DFT results

PBE run on InCrO₃ (No. 161) finished: unit-cell parameter a = 5.307 Å, lattice parameter c = 13.88 Å, crystallographic density D_x = 6.323 g cm⁻³, mean NN distance = 2.021 Å, shortest center-to-vertex distance in the Cr coordination polyhedron = 1.993 Å, maximum first-shell bond length around chromium = 2.063 Å
PBE+U run on Gd₃GaP₃ (No. 62) finished: unit-cell parameter a = 11.51 Å, lattice constant b = 3.878 Å, lattice parameter c = 14.40 Å
r2SCAN run on LiIn (No. 227) finished: unit-cell parameter a = 6.818 Å, crystallographic density D_x = 5.103 g cm⁻³, mean NN distance = 2.952 Å, shortest In nearest-neighbor distance = 2.952 Å [experiment: a = 6.786 Å, density 5.158 g/cm³ (single crystal, 293 K)]
PBEsol run on Ta2Si (I4/mcm), +1.5% biaxial strain in the (001) plane finished: unit-cell parameter a = 6.236 Å, lattice parameter c = 4.986 Å, crystallographic density D_x = 13.36 g cm⁻³, mean NN distance = 2.595 Å, shortest center-to-vertex distance in the Si coordination polyhedron = 2.493 Å, maximum first-shell bond length around silicon = 2.646 Å [experiment: unstrained Ta2Si (Al2Cu type, tetragonal, I4/mcm): a = 6.157, c = 5.039 Å; unstrained Ta2Si (C16, I4/mcm): density 13.5 g/cm³]
r2SCAN run on ordered Sn₀.₅Ge₀.₅Te (No. 12), biaxial ε_∥ = -1.5%, (100) plane finished: unit-cell parameter a = 22.81 Å, lattice constant b = 4.304 Å, lattice parameter c = 7.540 Å, crystallographic density D_x = 6.354 g cm⁻³, mean NN distance = 3.021 Å, shortest center-to-vertex distance in the Sn coordination polyhedron = 3.055 Å
r2SCAN run on Nb₂V₂CN₃ (No. 44), -1.5% uniaxial deformation along [001] finished: unit-cell parameter a = 2.905 Å, lattice constant b = 11.05 Å, lattice parameter c = 4.893 Å, crystallographic density D_x = 7.229 g cm⁻³, mean NN distance = 2.105 Å, shortest center-to-vertex distance in the Nb coordination polyhedron = 2.114 Å
PBE run on Hf4Al2CN (P-3m1), -1.6% biaxial strain in the (0001) plane finished: unit-cell parameter a = 3.190 Å, lattice parameter c = 14.49 Å, crystallographic density D_x = 10.33 g cm⁻³, mean NN distance = 2.423 Å, shortest center-to-vertex distance in the Al coordination polyhedron = 2.959 Å, maximum first-shell bond length around aluminum = 3.190 Å
PBE run on ordered Ge₀.₂₅Si₀.₇₅O₂ (No. 10), -3.6% uniaxial deformation along [100] finished: unit-cell parameter a = 4.147 Å, lattice constant b = 2.772 Å, lattice parameter c = 8.758 Å, crystallographic density D_x = 4.699 g cm⁻³, mean NN distance = 1.808 Å, shortest center-to-vertex distance in the Ge coordination polyhedron = 1.862 Å
PBE run on wurtzite cadmium sulphide (No. 186), biaxial ε_∥ = -2.4%, (0001) plane finished: unit-cell parameter a = 4.100 Å, lattice parameter c = 6.980 Å, crystallographic density D_x = 4.723 g cm⁻³, mean NN distance = 2.544 Å, shortest center-to-vertex distance in the Cd coordination polyhedron = 2.544 Å, maximum first-shell bond length around cadmium = 2.558 Å [experiment: unstrained CdS (hexagonal, P63mc): a = 4.136, c = 6.713 Å, density 4.82 g/cm³ (298 K)]
r2SCAN run on GaAlS₃ (No. 9), biaxial ε_∥ = +1.5%, (001) plane finished: unit-cell parameter a = 11.43 Å, lattice constant b = 6.563 Å, lattice parameter c = 7.025 Å, crystallographic density D_x = 2.859 g cm⁻³, mean NN distance = 2.235 Å, shortest center-to-vertex distance in the Al coordination polyhedron = 2.187 Å
r2SCAN+D3(BJ) run on SnPtSSe₃ (No. 6) finished: unit-cell parameter a = 5.698 Å, lattice constant b = 3.734 Å, lattice parameter c = 6.437 Å, crystallographic density D_x = 7.069 g cm⁻³, mean NN distance = 2.496 Å, cell angle beta (conventional cell) = 91.50 deg
PBEsol run on ScInAlGaO₆ (No. 146), biaxial ε_∥ = -1.5%, (0001) plane finished: unit-cell parameter a = 5.046 Å, lattice parameter c = 14.10 Å, crystallographic density D_x = 5.646 g cm⁻³, mean NN distance = 1.938 Å, shortest center-to-vertex distance in the Ga coordination polyhedron = 1.941 Å, maximum first-shell bond length around gallium = 2.054 Å
PBE run on WMoO6 (Fm-3m) finished: unit-cell parameter a = 7.641 Å, crystallographic density D_x = 5.596 g cm⁻³, mean NN distance = 1.908 Å, shortest center-to-vertex distance in the Mo coordination polyhedron = 1.907 Å, maximum first-shell bond length around molybdenum = 1.907 Å
PBE run on CoZn₂Al₄ (No. 63) finished: unit-cell parameter a = 7.534 Å, lattice constant b = 6.465 Å, lattice parameter c = 8.650 Å
PBEsol run on TaZn₂ (No. 65) finished: unit-cell parameter a = 3.751 Å, lattice constant b = 12.11 Å, lattice parameter c = 3.960 Å, crystallographic density D_x = 11.51 g cm⁻³, mean NN distance = 2.724 Å
PBE run on PbSi3C2Ge2 (P3m1) finished: unit-cell parameter a = 3.208 Å, lattice parameter c = 14.90 Å, crystallographic density D_x = 5.760 g cm⁻³, mean NN distance = 2.206 Å
rVV10 run on Pb₂Bi₂Te₅ (No. 164) finished: unit-cell parameter a = 4.549 Å, lattice parameter c = 18.39 Å, crystallographic density D_x = 7.405 g cm⁻³, mean NN distance = 3.131 Å [experiment: a = 4.46, c = 17.5 Å (hexagonal); Pb2Bi2Te5 (Pb2Bi2Se5 type, P-3m1): density 8.1 g/cm³ (film, from lattice parameters, electron diffraction)]
PBEsol run on ordered FeS₀.₅Se₀.₅, 2D slab, uniaxial ε = +1.5% along the shortest lattice translation finished: unit-cell parameter a = 3.669 Å, lattice constant b = 7.125 Å, mean NN distance = 2.170 Å, thickness excluding van der Waals radii = 2.780 Å, maximum first-shell bond length around iron = 2.581 Å, in-plane transverse strain = -0.723 %
PBE run on NiSi₂ (nickel disilicide) (No. 225), biaxial ε_∥ = -2%, (111) plane finished: unit-cell parameter a = 5.404 Å, crystallographic density D_x = 4.840 g cm⁻³, mean NN distance = 2.331 Å, shortest center-to-vertex distance in the Ni coordination polyhedron = 2.331 Å, maximum first-shell bond length around nickel = 2.368 Å, ε_zz (z normal to the (111) plane) = 1.756 % [experiment: unstrained NiSi2 (Fm-3m): density 4.83 g/cm³; unstrained NiSi2 (cubic Fm-3m): a = 5.406 Å (diffraction)]
PBEsol run on ZrTa3Si4 (Pm) finished: unit-cell parameter a = 5.040 Å, lattice constant b = 3.779 Å, lattice parameter c = 6.524 Å, crystallographic density D_x = 9.975 g cm⁻³, mean NN distance = 2.515 Å, cell angle beta (conventional cell) = 90.73 deg
PBE run on MgTi₁₁Si₈ (No. 83), biaxial ε_∥ = +1.6%, (001) plane finished: unit-cell parameter a = 6.816 Å, lattice parameter c = 6.748 Å, crystallographic density D_x = 4.108 g cm⁻³, mean NN distance = 2.533 Å, shortest center-to-vertex distance in the Si coordination polyhedron = 2.398 Å, maximum first-shell bond length around silicon = 2.736 Å
PBEsol run on Mg₂CdZn₃Se₆ (No. 156), biaxial ε_∥ = +0.5%, (11-20) plane finished: unit-cell parameter a = 4.104 Å, lattice parameter c = 20.36 Å, crystallographic density D_x = 4.669 g cm⁻³, mean NN distance = 2.489 Å, shortest center-to-vertex distance in the Zn coordination polyhedron = 2.443 Å, maximum first-shell bond length around zinc = 2.491 Å
PBEsol run on AlVO₄ (aluminium vanadate) (No. 113), at 4 GPa finished: unit-cell parameter a = 4.510 Å, lattice parameter c = 5.521 Å, crystallographic density D_x = 4.197 g cm⁻³, mean NN distance = 1.795 Å, shortest center-to-vertex distance in the Al coordination polyhedron = 1.797 Å, maximum first-shell bond length around aluminum = 1.797 Å
PBEsol run on Ag₅NiSn₂ (No. 6), biaxial ε_∥ = +0.5%, (100) plane finished: unit-cell parameter a = 4.956 Å, lattice constant b = 4.670 Å, lattice parameter c = 5.950 Å, crystallographic density D_x = 10.07 g cm⁻³, mean NN distance = 2.807 Å, shortest center-to-vertex distance in the Sn coordination polyhedron = 2.750 Å